r2SCAN run on silicon carbide (SiC) (space group No. 8), at 3 GPa finished: cell volume per atom = 10 Å³ per atom [expt.: SiC (R3m) at ambient pressure: volume 10.33 Å³/atom (diffraction)]
mBEEF run on ScFeO3 (space group No. 38) (remark: not the ground state) finished: cell volume per atom = 13 Å³ per atom
PBEsol run on ordered InP0.5As0.5 (space group No. 12) finished: cell volume per atom = 21 Å³ per atom
r2SCAN run on SrCd2Bi2 (space group No. 164) finished: cell volume per atom = 33 Å³ per atom